Simulation summary

r2SCAN meta-GGA predicts that V10CoNi [C2/m] (remark: doubtful: the cell and its end members may not have kept one structure) has an E_mix (ref. V5Co and V5Ni, both Cmmm) of 2.198 meV atom⁻¹.

r2SCAN meta-GGA predicts that TiSiC2 [P-4m2] (at 4.5 GPa) has a computed direct band gap of 0.810 eV.

PET-MAD-S 1.6 (machine-learned potential) gives ordered Ta1.5Nb2.5Au [Amm2] (pressure: 4 GPa) a lowest zone-center optical phonon frequency (negative if imaginary) of 28.57 cm⁻¹.

PBE0 predicts that Zn2Hg4STe5 [P3m1] has a computed band gap of 0.54 eV.

HSE06 hybrid DFT predicts that CuAlBr4 [I-4] has a c33 of 16.14 GPa, a c44 of 7.98 GPa, a Hill-averaged Poisson ratio of 0.186, a longitudinal wave velocity of the polycrystalline aggregate of 1.945 km s⁻¹, a transverse elastic wave velocity in the polycrystal of 1.207 km s⁻¹ and a Debye characteristic temperature from elastic data of 124.4 K.

r2SCAN meta-GGA predicts that TiAuSi2 [P4/mmm] has a mass density of 8.348 g/cc, an avg. NN distance rNN of 2.720 angstrom, a cell parameter a of 4.080 angstrom, a cell parameter along the c axis of 3.598 angstrom and an average distance from the Si site to its 12 nearest neighbors of 2.775 angstrom.

optB88-vdW gives ordered Mo0.5W0.5TiSi2 [Pmm2] a N(E) within ~0.2 eV of EF of 0.474 states/eV per atom.

r2SCAN-L predicts that Ir2CuAl [Fm-3m] has an atomic volume of 13.4 Å^3/atom.

DFT (PBEsol) predicts that BaAgAuF6 [C2] (remark: doubtful) has an ε(0) of 12.7.

DFT (PBEsol) gives Ba2Tl2O5 [Ima2] (+2.4% biaxial strain in the (001) plane, other dimensions held) a lowest zone-center optical phonon frequency (negative if imaginary) of -269.5 cm⁻¹.

DFT (PBEsol) predicts that Ti2PtAl3 [P3m1] (remark: without LO-TO splitting) has a highest optical phonon frequency at Γ of 356 cm⁻¹.

PET-OMat-S (machine-learned potential) predicts that Mo2Ru2CN [Pm] has a bulk modulus B0 of 283 GPa.

PET-MAD-S 1.6 (machine-learned potential) predicts that TlPbGaF6 [P3] (remark: without LO-TO splitting) has a highest optical phonon frequency at Γ of 516 cm⁻¹.

QSGW predicts that Ti2CN4 [P-3m1] (in the Hf2CN4 lattice) has a computed band gap of 2.18 eV.

vdW-DF2 gives dry ice (carbon dioxide) (remark: without LO-TO splitting) a highest optical phonon frequency at Γ of 2295 cm⁻¹. In the lab, CO2 (alpha-CO2 (cubic), Pa-3) shows a highest zone-centre phonon of 2344 cm⁻¹ (film, 65 K, infrared transmission spectroscopy).

r2SCAN meta-GGA gives SrCd2As2O8 [R-3] an atomic volume of 12.8 Å^3/atom.

PBEsol on HSE06 bands+SOC gives ordered MgSe0.5Te0.5 [R-3m] an electron mobility averaged over all directions at room temperature of 177.9 cm² V⁻¹ s⁻¹, a basal-plane electron mobility at room temperature of 179.5 cm² V⁻¹ s⁻¹, a μe,∥c (300 K) of 174.8 cm² V⁻¹ s⁻¹, an average in-plane electron mobility at room temperature (strain plane) of 179.5 cm² V⁻¹ s⁻¹, an electron mobility μe normal to the strain plane at room temperature of 174.8 cm² V⁻¹ s⁻¹ and a hole mobility at room temperature averaged over x, y and z of 61.28 cm² V⁻¹ s⁻¹.

HSE06 hybrid DFT predicts that CuScSn [P6_3mc] (remark: without LO-TO splitting) has a highest optical phonon frequency at Γ of 258 cm⁻¹.

DFT (PBEsol) predicts that NbNi2Cu [I4/mmm] has a Debye characteristic temperature from elastic data of 401.6 K.

DFT (PBEsol) gives MgTiIrIn [F-43m] (remark: doubtful) an ε(0) of 39.6.

MS0 gives VNi2Ga [P4/mmm] a N(E) within ~0.2 eV of EF of 0.910 states/eV per atom and an average band velocity magnitude at EF of 3.116 10⁵ m/s.

rMGGAC predicts that Cs4ZnSb2 [R-3m] has a computed direct band gap of 1.994 eV.

DFT (PBEsol) predicts that ordered Sc0.5In0.5N [P4/nmm] ((001) plane strained biaxially by +1.5%) has a strain-induced change in total energy of 5.131 meV atom⁻¹ and a mean in-plane stress σ∥ (positive = tensile) of 4.665 GPa.

PET-OMAD-S (machine-learned potential) gives Sr2AuAg [P4/mmm] (remark: without LO-TO splitting) a highest optical phonon frequency at Γ of 134 cm⁻¹.